With r2SCAN, we obtain for Sn3Sc2Se3Te3 (space group C2/m) a mean atomic volume of 28.6 A^3/atom.

With SevenNet-0 (machine-learned potential), we obtain for Ce2Ru2Al2C (space group C2/m) (-1.5% uniaxial strain along [100]) a mean atomic volume of 18.7 A^3/atom.

With rev-vdW-DF2, we obtain for YScAu2Sn2 (space group P3m1) a mean atomic volume of 22.3 A^3/atom.

Calculations on Ta2Se5 (space group Pmmn) (-1% biaxial strain in the (001) plane) with PET-MAD-S 1.6+D3(BJ) (machine-learned potential) yield a mean atomic volume of 31.8 A^3/atom.

Calculations on Sn2GeS6 (space group R-3) with rev-vdW-DF2 yield a mean atomic volume of 21.9 A^3/atom.

With r2SCAN, we obtain for Ca3Cd2As4 (space group C2/m) a mean atomic volume of 24.2 A^3/atom.

Calculations on Zr6TiV3Ag2 (space group Cmmm) with PBEsol (remark: doubtful) yield a mean atomic volume of 18.6 A^3/atom.

Calculations on MnFe3Co2Ni4 (space group Pmm2) with PET-OMat-S (machine-learned potential) yield a mean atomic volume of 11.0 A^3/atom.

Calculations on Pd5AuSn3 (space group P63/mcm) with PET-OMAD-S (machine-learned potential) yield a mean atomic volume of 16.8 A^3/atom.

Calculations on CaAu2Sn7 (space group I4/mmm) (+2.25% uniaxial strain along [001]) with r2SCAN yield a mean atomic volume of 26.4 A^3/atom.

Calculations on rock-salt PbTe with PBEsol yield a mean atomic volume of 33.4 A^3/atom. When it is measured, the volume is 33.60 Å³/atom (diffraction).

Calculations on Sr2Ni2SiGe5 (space group Amm2) with r2SCAN yield a mean atomic volume of 18.7 A^3/atom.

Calculations on TiMnFePt (space group Pmmm) (-1.2% uniaxial strain along [001]) with PBEsol yield a mean atomic volume of 13.2 A^3/atom.

Calculations on Rh4BiP3S4 (space group R3) with HSE06 yield a mean atomic volume of 16.0 A^3/atom.

With r2SCAN, we obtain for Mn2Fe3Pt5 (space group P4/mmm) (remark: not the ground state) a mean atomic volume of 14.3 A^3/atom.

Calculations on FeIr3 (space group Pm-3m) (+1.6% uniaxial strain along [001]) with PBEsol yield a mean atomic volume of 13.5 A^3/atom.

Calculations on BaSr3O8 (space group Pmm2) with PBEsol yield a mean atomic volume of 18.0 A^3/atom.

With PBEsol, we obtain for GaBN2 (space group P3m1) (+1% biaxial strain in the (0001) plane) a mean atomic volume of 8.7 A^3/atom.

Calculations on Y4RuNi3 (space group I4/mmm) (I4/mmm order with 50% unlike pairs) with SevenNet-l3i5 (machine-learned potential) yield a mean atomic volume of 19.7 A^3/atom.

With PET-OMAD-S (machine-learned potential), we obtain for alpha-MoB2 a mean atomic volume of 8.6 A^3/atom. When MoB2 (P6/mmm) is measured, the volume is 8.36 Å³/atom (diffraction).

With MEAM (force field), we obtain for Cr3Fe (space group P63/mmc) a mean atomic volume of 12.0 A^3/atom.

With PBEsol, we obtain for BaNbP2 (space group R-3m) a mean atomic volume of 21.6 A^3/atom.

With r2SCAN-L, we obtain for Mo4GaSiC2 (space group P-6m2) a mean atomic volume of 13.2 A^3/atom.

With HSE06, we obtain for Cd3ZnSeTe3 (space group P3m1) a mean atomic volume of 32.1 A^3/atom.